Calculated properties

wurtzite GaN (P63mc) by LDA → average volume per atom 11 Å3/atom; vs expt.: volume 11.52 Å³/atom (diffraction)